Calculated properties

Mg3Te2S (Cc) (1 GPa) was studied in PBEsol, where its theoretical bandgap energy equals 2.31 eV.
In experiments on ZnO (P63mc), the bulk modulus is 143 GPa. zinc-blende ZnO was studied in LDA, where its incompressibility equals 163 GPa.